Computed values

formula & symmetry & system & functional & remark & result & observed \\
\hline
Hf5SnN6 & C2/m & - & r²SCAN & - & N(E) within ~0.4 eV of EF 0.268 states/eV per atom & - \\
CrNiSe₂ & P-3m1, trigonal & -0.8% uniaxial strain along [1-100] & HSEsol & - & net magnetization 0.50 μB/atom & - \\
Co₇Ni & Pmm2, orthorhombic & -1.5% biaxial strain in the (001) plane & PET-OMat-S (machine-learned potential) & - & volume 10.5 Å^3/atom & - \\
AgInTe2 & P-4m2 & +1.2% shear strain between [001] and [110] & PBEsol+D3 & - & E(ε) − E(0) 0.242 meV per atom; shear stress 0.188 GPa & - \\
wurtzite ZnS & P63mc & -3.6% uniaxial strain along [11-20] & PBEsol+D3(BJ) & - & electron effective mass 0.18 m_e & unstrained ZnS (P63mc): electron mass = 0.28 m_e (experimental value quoted from Madelung's 1992 compilation) \\
NdFeSi & P4/nmm, tetragonal & -4.5% biaxial strain in the (001) plane, other dimensions held & WC & doubtful & net magnetization 1.06 μB/atom & unstrained NdFeSi (PbFCl type, P4/nmm): saturation moment per atom = 0.467 μB \\
SnSi₂ & Cm, monoclinic & +2.4% uniaxial strain along [100] & PET-OMat-S (machine-learned potential) & - & volume 25.4 Å^3/atom & - \\
Al2NP & R3m & +3% biaxial strain in the (0001) plane & rVV10 & - & volume 16.3 Å^3/atom & - \\
SrPbTi₂O₆ & P4/mmm, tetragonal & +2.25% biaxial strain in the (001) plane, other dimensions held & PET-MAD-S 1.6 (machine-learned potential) & without LO-TO splitting & maximum zone-center phonon frequency (no LO-TO splitting) 696 cm⁻¹ & - \\
Sn2Si3Ge4C & P3m1 & at 4 GPa & r²SCAN & doubtful: the k-mesh, or the interpolation on it, may be too coarse & density of states at the Fermi level 0.214 states/eV per atom & - \\
cobalt aluminide (CoAl) & R-3m, rhombohedral & spins ferromagnetic & BLYP & - & net magnetization 0.37 μB/atom & - \\
FeCo₂Ni & I4/mmm, tetragonal & - & EAM (force field) & - & lowest zone-center optical phonon frequency (negative if imaginary) 193.3 cm⁻¹ & - \\
CoFe₂ & Fmmm, orthorhombic & - & GGA-PBE & - & lattice parameter a 2.839 Å; unit-cell edge length b 4.040 Å; c-axis lattice parameter 12.07 Å; density ρ 8.187 g/cc; mean distance to the closest neighbouring atom 2.453 Å; shortest bond length from Fe to its first coordination sphere 2.453 Å & - \\
ScInN2 & R-3m & - & DFT-LDA & - & electron effective mass 0.70 m_e & - \\
copper (Cu) & - & - & EAM (force field) & - & vL (polycrystal) 4.753 km/s; isotropic aggregate VS 2.318 km/s; Debye temperature from elastic wave velocities 340.4 K & longitudinal speed of sound = 4760 m/s, or 4.76 km/s (fcc), transverse speed of sound = 2.26 km/s (polycrystal, 293 K), Debye temperature = 342 K (value at absolute zero) \\
AgCuO & Cmme, orthorhombic & +1.2% uniaxial strain along [001] & GGA-PBE & doubtful & ⟨ε⊥⟩ -0.461 % & - \\
TaWMoS₆ & P3m1, trigonal & +0.75% biaxial strain in the (0001) plane & r²SCAN+D3(BJ) & - & lattice parameter a 3.246 Å; c-axis lattice parameter 18.25 Å; density ρ 6.513 g/cc; mean distance to the closest neighbouring atom 2.429 Å; shortest bond length from W to its first coordination sphere 2.420 Å; longest W bond length in the first coordination shell 2.422 Å & - \\
SnSi₄C₅ & P3m1, trigonal & -3.6% biaxial strain in the (0001) plane & GGA-PBE & - & E(ε) − E(0) 50.39 meV per atom; mean biaxial stress (tension positive) -20.41 GPa & - \\
Hf₂W₂CN₃ & P-6m2, hexagonal & - & PET-OMat-S (machine-learned potential) & - & C44 156.8 GPa & - \\
CoAuAl & P3m1, trigonal & - & GGA-PBEsol & - & N(E) within ~0.2 eV of EF 0.737 states/eV per atom; average Fermi velocity 3.184 10⁵ m/s; degree of spin polarisation around EF -37.16 %; highest spin magnetic moment among all atomic sites 0.952 μ_B & - \\
cubic rubidium sulfide & - & at 1 GPa & GGA-PBEsol & - & lattice parameter a 7.550 Å; density ρ 3.133 g/cc; mean distance to the closest neighbouring atom 3.269 Å; shortest bond length from S to its first coordination sphere 3.269 Å; longest S bond length in the first coordination shell 3.269 Å; volume change -4.939 % & Rb2S (Fm-3m) at ambient pressure: a = 7.65 Å, density = 2.912 g/cm³ (given as specific gravity) \\
SnSiO₄ & P-42₁m, tetragonal & +0.75% biaxial strain in the (001) plane & PBE+D3 & - & calculated direct gap Eg,dir 1.477 eV & - \\
MnP-type nickel monosilicide & Pnma, orthorhombic & - & GGA-PBE & without LO-TO splitting & maximum zone-center phonon frequency (no LO-TO splitting) 398 cm⁻¹ & NiSi (Pnma): highest zone-centre phonon = 398 cm⁻¹ (film, Raman scattering at room temperature) \\
Ba₃SnTi₂O₉ & P4/mmm, tetragonal & - & r²SCAN & - & density ρ 6.441 g/cc; mean distance to the closest neighbouring atom 2.166 Å; lattice parameter a 4.050 Å; c-axis lattice parameter 12.11 Å; average distance from the Sn site to its 6 nearest neighbors 2.053 Å & - \\
Zn5Se4Te & I-4m2 & +3% shear strain between [110] and [001] & AM05 & - & electron effective mass 0.09 m_e & - \\
platinum disulfide (PtS₂) & P-3m1, trigonal & +2% biaxial strain in the (0001) plane & DFT-LDA & - & volume 16.7 Å^3/atom & unstrained PtS2 (P-3m1): volume = 18.26 Å³/atom (diffraction) \\
CrPO₅ & P4/n, tetragonal & - & r²SCAN & - & electron effective mass 2.82 m_e & - \\
PbSiO₄ & I-4m2, tetragonal & - & r²SCAN & - & volume 12.1 Å^3/atom & - \\
Lu₂Ru₂GeSi & Pmn2₁, orthorhombic & - & GGA-PBE & doubtful & c-axis lattice parameter 7.221 Å & - \\
SnPb₃ & P3m1, trigonal & - & r²SCAN+SOC & - & average Fermi velocity 4.292 10⁵ m/s & - \\
CaPbZr₂O₆ & Amm2, orthorhombic & - & SevenNet-0 (machine-learned potential) & - & GH 45.34 GPa; polycrystalline Young's modulus (Hill) 118.1 GPa; E − E(P4/mmm) -82.68 meV per atom; ν_VRH 0.302; vL (polycrystal) 5.161 km/s; isotropic aggregate VS 2.747 km/s & - \\
HfTiO4 & P-4m2 & - & HSE & - & calculated E_gap 3.94 eV & HfTiO4 (orthorhombic, Pbcn): optical gap = 3.42 eV (nanostructure, nanocrystalline sputtered film, allowed indirect transition, optical transmission) \\